A neutral Cd interstitial (Cd_{i}) in ordered Cd0.6Hg0.4Te (Cm) (cell size N_atoms = 30) was studied in HSE12, where its calculated widest gap in the density of states around E_F equals 0.842 eV and its calculated highest occupied to lowest unoccupied eigenvalue gap equals 0.842 eV.

Within DFT-HSE06, InGa6Sb7 (P1) is found to have a calculated widest gap in the density of states around E_F of 0.637 eV and a calculated highest occupied to lowest unoccupied eigenvalue gap of 0.637 eV.

Within DFT-HSE06, a neutral Sb vacancy (next to 1 Al and 3 Ga) in Ga3AlP2Sb2 (Pm) (32-atom cell) is found to have a calculated widest gap in the density of states around E_F of 0.405 eV, a calculated highest occupied to lowest unoccupied eigenvalue gap of 0.405 eV, a total spin moment m_s of the cell of 1 μB and a max. atomic spin moment m_s of 0.180 μB.

Within r²SCANh, a N-on-O substitution (NO) (site 1 of 8) in MgAl10O16 (R3m) (on 1 of 16 sublattice sites) is found to have a calculated widest gap in the density of states around E_F of 4.115 eV, a calculated highest occupied to lowest unoccupied eigenvalue gap of 1.796 eV, a total spin moment m_s of the cell of 1 μB and a max. atomic spin moment m_s of 0.515 μB.

A Sb-on-Mg substitution (SbMg) in Mg2CdS2Se (Cmc21) (on 1 of 12 sublattice sites) was studied in DFT-HSE06, where its calculated widest gap in the density of states around E_F equals 1.185 eV, its calculated highest occupied to lowest unoccupied eigenvalue gap equals 1.185 eV, its total spin moment m_s of the cell equals 1 μB and its max. atomic spin moment m_s equals 0.346 μB.

A neutral Ag-on-Sn antisite (AgSn) in Ag2SnSiTe4 (Fmm2) (cell size N_atoms = 32) was studied in DFT (LDA), where its calculated widest gap in the density of states around E_F equals 0.344 eV and its calculated highest occupied to lowest unoccupied eigenvalue gap equals 0.000 eV.

Within DFT-HSE06, KUO3 (Pm-3m) (remark: doubtful) is found to have a calculated widest gap in the density of states around E_F of 3.448 eV.

RbAuCl4 (C2/c) was studied in DFT-HSE06, where its calculated widest gap in the density of states around E_F equals 3.232 eV and its calculated highest occupied to lowest unoccupied eigenvalue gap equals 3.232 eV. In the lab, it shows an optical gap of 2.37 eV (layered ABX4 type, monoclinic, powder absorption spectroscopy).

Within DFT (LDA), MoSTe (Pnma) is found to have a calculated widest gap in the density of states around E_F of 0.756 eV and a calculated highest occupied to lowest unoccupied eigenvalue gap of 0.756 eV.

Within DFT-r2SCAN, a neutral F vacancy (VF) in FrSrF3 (Pm-3m) (cell size N_atoms = 35) is found to have a calculated widest gap in the density of states around E_F of 5.429 eV and a calculated highest occupied to lowest unoccupied eigenvalue gap of 0.790 eV.

Na2InRhO4 (P2/m) was studied in DFT-r2SCAN, where its calculated widest gap in the density of states around E_F equals 1.553 eV and its calculated highest occupied to lowest unoccupied eigenvalue gap equals 1.553 eV.

An As-on-Se substitution (AsSe) (site 2 of 3) in ordered Sn0.75Ge0.25Se (Pmn21) (on 1 of 16 sublattice sites) was studied in optB88-vdW, where its calculated widest gap in the density of states around E_F equals 0.321 eV and its calculated highest occupied to lowest unoccupied eigenvalue gap equals 0.000 eV.